Simulation summary

| formula | space group | case | theory | cell volume per atom [A^3/atom] | experimental value |
|---|---|---|---|---|---|
| VSn2O5 | P21/c | - | r2SCAN+U+rVV10 | 12.3 | - |
| Sn2Hg3Cs2 | I213 | - | r²SCAN | 42.9 | - |
| W2CsO2N3 | P321 | - | HSEsol | 19.7 | - |
| Y4N2Se2S | C2/m | - | r²SCAN | 22.3 | - |
| Co2KTe2 | Cmmm | - | r²SCAN | 25.3 | - |
| Ta5B3 | P2/m | - | r²SCAN | 13.0 | - |
| V2Ba3O7 | P21/c | - | r²SCAN | 18.9 | - |
| NbLa2Ba2As5 | P21/m | - | r²SCAN | 31.1 | - |
| NiBa2Te3O12 | R-3m | - | r2SCAN+U | 14.4 | - |
| V2Te3 | C2/m | no spin | r2SCAN+rVV10 | 24.1 | - |
| BN | P63mc | - | HSE06+D3 | 5.7 | BN (F-43m): volume 5.91 Å³/atom (diffraction) |
| GaCuTi6 | P-4m2 | - | r²SCAN | 15.8 | - |
| Li7O2 | P21/m | - | r²SCAN | 12.3 | - |
| MoNa3F6 | P21/c | - | r²SCAN | 13.1 | - |
| Ga2ZnSiO6 | P21/c | - | r²SCAN | 10.2 | - |
| VScCoS4 | C2 | - | r2SCAN+rVV10 | 18.7 | - |
| Ti5C2S | P21/c | - | r²SCAN | 13.1 | - |
| Os3Fe6ScY2B6 | R-3m | - | r²SCAN | 12.0 | - |
| LaF | P321 | - | r²SCAN | 21.7 | - |
| MoCu2O3 | Immm | - | r²SCAN | 11.6 | - |
| SnZr2O6 | Pbcn | - | r2SCAN+rVV10 | 12.2 | - |
| SnCrSrAs2 | P4/nmm | - | r²SCAN | 26.0 | - |
| YSe2F | P21/c | - | r2SCAN+rVV10 | 19.9 | - |
| Mn5Sn | P-62m | - | r²SCAN | 15.9 | - |